compound; space group; case; experiment; method; remark; result
orthorhombic Lu5Ni2In4; No. 55; -; -; DFT-PBE; -; "lattice parameter along the a axis 7.837 angstrom; unit cell dimension b 17.62 angstrom; lattice parameter c 3.543 angstrom"
orthorhombic ordered Sn0.5Ge0.25Si0.25; No. 25; +0.5% strain applied along the [001] axis; -; DFT (LDA); -; calculated E_g 0.00 eV
trigonal InGa3Al2N6; No. 156; biaxially strained by -0.75% in the (0001) plane; -; DFT-PBEsol; -; "lattice parameter along the a axis 3.186 angstrom; lattice parameter c 15.80 angstrom; theoretical density 5.522 g/cc; average nearest-neighbor distance ⟨d_NN⟩ 1.933 angstrom; shortest N nearest-neighbour distance 1.868 angstrom; longest N–X distance (X = first-shell neighbor) 2.168 angstrom"
rhombohedral Mg3GaAlO6; No. 160; -; -; r2SCAN+rVV10; -; enthalpy of formation -2.74 eV/atom
B2 TiCu; No. 221; -; TiCu (P4/nmm): formation enthalpy -22.25 kJ/mol (calorimetry); MACE-MPA-0 (machine-learned potential); -; enthalpy of formation -0.05 eV/atom
BaCaTiSnO6; I-4; -; -; DFT-PBE; -; CBM effective mass 0.66 m_e
tetragonal Pb8Sb4OH2; No. 139; -; -; MACE-MPA-0 (machine-learned potential); -; average volume per atom 27.0 Å³/atom
trigonal Cu2InAlO4; No. 164; -; -; DFT-PBE; -; enthalpy of formation -1.51 eV/atom
Sr2HfSnO6; C2/m; -; -; DFT-PBEsol; doubtful: it includes the strain energy of another functional's geometry; enthalpy of formation -2.88 eV/atom
kesterite Cu2ZnSnSe4; I-4; +0.75% biaxial strain in the (001) plane; unstrained Cu2ZnSnSe4 (I-42m): volume 22.93 Å³/atom (diffraction); PET-OMAD-S+D3(BJ) (machine-learned potential); -; average volume per atom 22.0 Å³/atom
CrB-type HfAl; Cmcm; at 10 GPa; -; DFT-PBE; -; average volume per atom 17.7 Å³/atom
SrAl4; I4/mmm; +1.5% uniaxial strain along [001]; -; PET-MAD-S 1.6 (machine-learned potential); -; lowest ω_opt(Γ) (< 0 if imaginary) 98.88 cm^-1
La4Ti3O12; R-3; -; volume 12.33 Å³/atom (diffraction); DFT-PBEsol; -; average volume per atom 12.1 Å³/atom
orthorhombic SrTiO3; No. 38; +3% strain applied along the [001] axis; unstrained SrTiO3 (Pm-3m): volume 11.91 Å³/atom (diffraction); rigid-ion Morse (force field); doubtful; average volume per atom 12.3 Å³/atom
orthorhombic CoNiB; No. 46; biaxially strained by -1% in the (001) plane; -; DFT-PBE; -; "average DOS within approximately ±0.2 eV of the Fermi level 1.049 states/eV per atom; spin polarization ratio near the Fermi energy -38.27 %; largest local spin magnetic moment μ_spin 0.481 μB; E_strain 2.155 meV/atom; half-trace of the in-plane stress tensor (compression negative) -4.014 GPa"
monoclinic Hg4SSeTe2; No. 6; P = 1.5 GPa; -; DFT-PBE; -; average volume per atom 31.6 Å³/atom